Computed values

Task: estimate the HSE06, corrected for spin-orbit coupling result for beta-NbPt3.
Answer: ΔHf -0.77 eV atom⁻¹

Q: What does HSE give for zircon-type gadolinium vanadate?
A: The length of lattice vector a is 7.222 Å and the unit-cell parameter c is 6.325 Å.
In the lab, GdVO4 (I41/amd) shows a = 7.19, c = 6.33 Å (X-ray diffraction).

Task: estimate the vdW-DF-cx result for LiCa3OsO6 [R-3c, no. 167].
Answer: spin magnetic moment of Os 1.18 Bohr magnetons
Experiment gives it an ordered moment of 2.2 μB (for Os, neutron powder diffraction).

Q: What does r2SCAN, corrected for spin-orbit coupling give for KGaSnSe4 [I222]?
A: The ΔHf is -0.84 eV atom⁻¹.

Q: What does B3LYP give for MnP-type chromium arsenide?
A: The elastic stiffness c33 is 127 GPa, the elastic stiffness c44 is 85.2 GPa and the elastic stiffness c66 is 55.3 GPa.

Q: What does revPBE+D3 give for V2GeC [P6_3/mmc, no. 194]?
A: The ΔHf is -0.56 eV atom⁻¹.

Q: What does AM05 give for half-Heusler MnPtSn?
A: The ΔHf is -0.24 eV atom⁻¹.

Q: What does r2SCANh give for hübnerite (manganese(II) tungstate)?
A: The mean atomic volume is 11.4 Å3/atom.
In experiments on it, the volume is 11.58 Å³/atom (diffraction).

Q: What does AM05 give for FeSi-type PtAl?
A: The length of lattice vector a is 4.862 Å.
Experimentally, it has a = 4.864 Å (FeSi type (B20)).